{"compound": "θ-alumina", "space_group": "C2/m, No. 12", "system": "[001] axis strained uniaxially by +2%", "method": "PET-OMAD-S (machine-learned potential)", "volume [Å³ per atom]": 9.5, "observed": "unstrained Al2O3 (C2/m): volume = 9.37 Å³/atom (diffraction)"}
{"compound": "WMo", "space_group": "Cmmm", "method": "DFT (r2SCAN)", "volume [Å³ per atom]": 15.8}
{"compound": "lanthanum dititanate pyrochlore", "method": "r2SCAN0", "calculated band gap [eV]": 5.41, "observed": "La2Ti2O7 (monoclinic perovskite, P21): band gap = 3.8 eV"}
{"compound": "NbW", "space_group": "P2_1/m, No. 11", "method": "PET-OMAD-S (machine-learned potential)", "energy of formation [eV per atom]": -0.02}
{"compound": "ScTaO4 (scandium tantalate)", "space_group": "Cmc2_1, No. 36", "system": "[010] axis strained uniaxially by +1.5%", "method": "SevenNet-0 (machine-learned potential)", "volume [Å³ per atom]": 13.1}
{"compound": "Ba2HfPbO6", "space_group": "P4/mmm, No. 123", "system": "[001] axis strained uniaxially by -1.2%", "method": "DFT-PBEsol", "remark": "doubtful", "hole mass (harmonic mean over directions) [m_e]": 1.408}
{"compound": "In2V2O3S3", "space_group": "C2, No. 5", "system": "↑↓↑↓ spin stacking of (100) planes", "method": "DFT-PBE", "volume [Å³ per atom]": 17.0}
{"compound": "MgCd3Zn3Se7", "space_group": "R3m", "system": "+1.5% biaxial strain in the (0001) plane", "method": "DFT-PBEsol", "mean electron mass [electron masses]": 0.08}
{"compound": "RhCo3", "space_group": "P-6m2, No. 187", "method": "DFT-PBE", "density [g/cm³]": 9.747, "mean distance to the nearest neighbour [Å]": 2.499, "lattice constant a [Å]": 2.592, "lattice constant c [Å]": 8.187, "mean distance from the Rh site to its 12 nearest neighbours [Å]": 2.599}
{"compound": "Zr4VC5", "space_group": "R-3m, No. 166", "system": "-0.75% isotropic strain within the (0001) plane", "method": "PET-MAD-S 1.6 (machine-learned potential)", "volume [Å³ per atom]": 12.1}
{"compound": "LuIn2GaO6", "space_group": "P-6m2, No. 187", "method": "MACE-MPA-0 (machine-learned potential)", "energy of formation [eV per atom]": -2.25}
{"compound": "Sr2RuNbO6", "space_group": "P4/mmm, No. 123", "system": "[001] axis strained uniaxially by -1%", "method": "DFT-PBE", "net moment [μB per atom]": 0.04}
{"compound": "CdV2O6 (cadmium metavanadate)", "space_group": "Fm-3m, No. 225", "method": "DFT-PBEsol", "remark": "doubtful: it includes the strain energy of another functional's geometry", "energy of formation [eV per atom]": -1.90}
{"compound": "ZrVW", "space_group": "Imma, No. 74", "system": "+2.4% isotropic strain within the (010) plane", "method": "DFT-PBEsol", "density of states within about 0.2 eV of the Fermi level [states/eV per atom]": 1.275}
{"compound": "ordered Ge0.75Si0.25", "space_group": "P-3m1, No. 164", "method": "DFT-PBEsol", "volume [Å³ per atom]": 22.1}
{"compound": "Ba2TiO4 (barium orthotitanate)", "space_group": "I4/mmm, No. 139", "method": "optB88-vdW", "calculated smallest direct gap [eV]": 1.970}
{"compound": "wurtzite-derived beryllium silicon nitride", "method": "DFT (r2SCAN)", "calculated band gap [eV]": 5.82}
{"compound": "BaCaZr2O6", "space_group": "Fm-3m", "method": "DFT-PBEsol", "mean electron mass [electron masses]": 0.49}
{"compound": "cubic perovskite calcium hafnate", "method": "DFT-PBEsol", "calculated smallest direct gap [eV]": 3.902}
{"compound": "ordered Ba0.5Sr0.5TiO3", "space_group": "Fm-3m, No. 225", "system": "[111] axis strained uniaxially by -1.5%", "method": "DFT-PBEsol", "volume [Å³ per atom]": 12.2}
{"compound": "NiAg", "space_group": "Cmmm, No. 65", "method": "DFT-PBE", "volume [Å³ per atom]": 14.5}
{"compound": "ordered Zr0.5Ti0.5V2Si6", "space_group": "P2, No. 3", "method": "DFT (r2SCAN)", "volume [Å³ per atom]": 13.4}
{"compound": "HfTaCrN3", "space_group": "Imm2, No. 44", "system": "lattice fixed to that of HfTaNbN3", "method": "DFT-PBEsol", "mean distance to the nearest neighbour [Å]": 2.134, "mean distance from the Cr site to its 6 nearest neighbours [Å]": 2.225}
{"compound": "LN-type zinc metastannate", "method": "DFT-PBE", "remark": "doubtful", "hole mass (harmonic mean over directions) [m_e]": 2.260}
{"compound": "fcc copper", "method": "DFT-PBEsol", "remark": "doubtful", "bulk modulus [GPa]": 175, "observed": "bulk modulus = 137.1 GPa (300 K, ultrasonic pulse-echo)"}
{"compound": "face-centered cubic platinum", "method": "DFT-PBE", "density of states within about 0.2 eV of the Fermi level [states/eV per atom]": 1.887, "mean Fermi velocity [10⁵ m/s]": 4.047, "shear modulus (Hill average) [GPa]": 56.37, "Young's modulus (Hill average) [GPa]": 157.2, "elastic constant C11 [GPa]": 307.9, "elastic constant C12 [GPa]": 219.3, "observed": "shear modulus = 61 GPa (fcc, commercial purity), Young's modulus = 168 GPa (isotropic), C11 = 346.7 GPa (fcc, 298 K), C12 = 251 GPa (cubic, single crystal, 298 K)"}
{"compound": "ordered Na0.75Li0.25S", "space_group": "P-6m2, No. 187", "system": "[0001] axis strained uniaxially by -1%", "method": "DFT-PBEsol", "calculated smallest direct gap [eV]": 1.143}
{"compound": "AuCl (gold(I) chloride)", "space_group": "P6_3mc, No. 186", "method": "DFT-PBE", "remark": "doubtful: it relaxed to a cell whose proportions differ from the given one's by over 8%", "volume [Å³ per atom]": 24.5}
{"compound": "ordered W0.5Mo0.5Te2", "system": "freestanding sheet", "method": "DFT-PBE", "ionization potential [eV]": 4.77}
{"compound": "MnCoPdNi", "space_group": "Pmm2, No. 25", "system": "+4.5% isotropic strain within the (001) plane", "method": "RPBE", "net moment [μB per atom]": 1.58}
{"compound": "Mg4N", "space_group": "Pm-3m, No. 221", "method": "SevenNet-l3i5 (machine-learned potential)", "volume [Å³ per atom]": 16.6}
{"compound": "B2 CaCd", "method": "PBE+D3", "volume [Å³ per atom]": 27.5}